Calculated properties

* γ-lithium arsenate: GGA-PBE a-axis length 10.89 Å, b lattice parameter 6.343 Å, unit cell dimension c 5.146 Å, ρ_calc 2.984 g/cc, mean distance to the closest neighbouring atom 1.813 Å, d_min(As–first shell) 1.719 Å [experimental value: a = 10.76 Å (X-ray powder diffraction, on the paper's own axes), density 3.07 g/cm³ (orthorhombic)]
* NaCuVO4 (P4322): PBE+U atomic volume 11.2 A^3/atom
* MgZn3O4 (Amm2), +2% uniaxial strain along [100]: GGA-PBEsol electron effective mass m* 0.21 mₑ
* NiCuSe2S2 (P2/m), +1.5% uniaxial strain along [001], other dimensions held: GGA-PBE calculated electronic band gap 0.00 eV